Simulation summary

DFT (LDA) run on CaMgS2 (No. 59) finished: formation energy = -1.93 eV atom⁻¹
MS-PBEl run on Lu2Cu2SrPbS6 (No. 38) (remark: doubtful: it includes the strain energy of another functional's geometry) finished: formation energy = -1.35 eV atom⁻¹
DFT-r2SCAN run on BaScLiTe3 (No. 11) finished: V/N = 31.8 Å³/atom
DFT-r2SCAN run on FeCo2Al (No. 123) finished: formation energy = -0.39 eV atom⁻¹ [observed: FeCo2Al (alloy, Pm-3m): formation enthalpy = -90 kJ/mol (298 K, high-temperature direct synthesis calorimetry)]